DFT results

When orthorhombic Co₃NiSiGe (Pmn2₁, orthorhombic) is calculated with SOGGA (remark: doubtful: it includes the strain energy of another functional's geometry), the formation energy is -0.4 eV per atom.

When monoclinic Ti₂V₂Si₂C (Cm, monoclinic) is calculated with MACE-MPA-0 (machine-learned potential), the volume is 13 Å³ per atom.

When Sn substituting for Se in zinc-blende ZnSe (F-43m) (1 in 16) is calculated with SCAN+rVV10, the net spin moment of the cell is 2 μB and the largest spin moment on one atom is 0.475 μB.

When tetragonal Mn₂Co₄SnPb (P4/mmm, tetragonal) is calculated with PET-OMat-S (machine-learned potential), the energy of mixing from MnCo2Sn and MnCo2Pb in the Fm-3m structure is 0.687 meV/atom.

When zircon-type scandium orthovanadate (I4₁/amd, tetragonal) is calculated with HSE, the volume is 12 Å³ per atom. Experiment gives it a volume of 11.72 Å³/atom (diffraction).

We ran GGA-PBEsol on Pd substituting for Ni in Ni2VPO7 (Cm) (1 in 6) and found that its largest spin moment on one atom is 1.548 μB.

We ran r²SCAN on monoclinic Mg₂Cd₈S₆TeSe₃ (Pm, monoclinic) and found that its formation energy is -0.9 eV per atom.

We ran MS1 on the (101) facet of tetragonal Rb₂TeAt₆ (I4/m, tetragonal) (13.5 Å film) (remark: doubtful: it includes the strain energy of another functional's geometry) and found that its surface energy is 0.1 J/m².